- SiGe (space group P-6m2): DFT-PBE atomic volume 22.1 Å³/atom
- MoSeTe (space group P3m1, trigonal), biaxially strained by -0.75% in the (0001) plane: rev-vdW-DF2 atomic volume 22.7 Å³/atom
- PdCuIn (space group P3m1, trigonal): DFT-PBE atomic volume 16.2 Å³/atom
- Al₂SiO₅ (space group Pnnm, orthorhombic), biaxially strained by -1.5% in the (001) plane: DFT-PBE atomic volume 10.8 Å³/atom [experiment: unstrained Al2SiO5 (Pnnm): volume = 10.69 Å³/atom (diffraction)]
- NaCoGe3O8 (space group Pc): PBE+U atomic volume 15.3 Å³/atom
- YInSiGeO₇ (space group P1, triclinic): DFT-PBE atomic volume 13.4 Å³/atom
- NbMoSe₄ (space group Cm, monoclinic): r²SCAN+rVV10 atomic volume 21.2 Å³/atom
- Cu: GFN1-xTB (tight binding) atomic volume 14.0 Å³/atom [experiment: volume = 11.81 Å³/atom (diffraction)]
- Mn₅Si₃ (space group P6₃/mcm, hexagonal), uniaxially strained by +2% along [11-20]: DFT-PBEsol atomic volume 11.1 Å³/atom [experiment: unstrained Mn5Si3 (P63/mcm): volume = 12.44 Å³/atom (diffraction)]
- Li2FeO3 (space group Cmc21), +1% biaxial strain in the (100) plane: PET-OMat-S (machine-learned potential) atomic volume 11.3 Å³/atom
- ordered Cd₀.₂₅Zn₀.₇₅S₀.₆₂₅Se₀.₃₇₅ (space group P3m1, trigonal): DFT-PBEsol atomic volume 21.7 Å³/atom
- Ba₂TiTaO₆ (space group P4/mmm, tetragonal): PBE+U atomic volume 13.8 Å³/atom
- ordered AgTa₀.₅Nb₀.₅O₃ (space group R3, rhombohedral), at 6 gigapascals: DFT-PBEsol atomic volume 11.6 Å³/atom
- orthorhombic CsPbBr₃ (space group Pnma, orthorhombic): PET-MAD-S 1.6 (machine-learned potential) atomic volume 38.5 Å³/atom [experiment: volume = 39.83 Å³/atom (diffraction)]
- η2-AlCu (space group C2/m), started as C2/m: DFT-PBEsol atomic volume 13.9 Å³/atom [experiment: volume = 14.03 Å³/atom (diffraction)]
- zincblende ZnS (space group F-43m, cubic): DFT (LDA) atomic volume 19.0 Å³/atom [experiment: volume = 19.09 Å³/atom (diffraction)]
- cubic NaNbO₃: MACE-MPA-0 (machine-learned potential) atomic volume 12.9 Å³/atom [experiment: volume = 12.24 Å³/atom (diffraction)]
- hcp Li (space group P6₃/mmc, hexagonal): DFT-PBEsol atomic volume 20.2 Å³/atom [experiment: volume = 21.34 Å³/atom (78 K, diffraction)]
- RuCoNiSi6 (space group P3m1), +1% biaxial strain in the (10-10) plane: PET-OMat-S (machine-learned potential) atomic volume 13.9 Å³/atom
- HFeSe2 (space group Cmcm): DFT-PBEsol atomic volume 15.9 Å³/atom
- CuSe (space group P4/nmm, tetragonal): r²SCAN+rVV10 atomic volume 18.8 Å³/atom [experiment: CuSe (P63/mmc): volume = 19.31 Å³/atom (diffraction)]
- Li₃Fe₃NbO₈ (space group R-3m, rhombohedral): PET-OMat-S (machine-learned potential) atomic volume 10.7 Å³/atom
- scheelite SrWO₄, biaxially strained by -1.5% in the (001) plane: DFT-r2SCAN atomic volume 14.5 Å³/atom
- Pb₃H₅Br (space group Cmc2₁, orthorhombic), at 4.5 gigapascals: DFT-PBEsol atomic volume 14.8 Å³/atom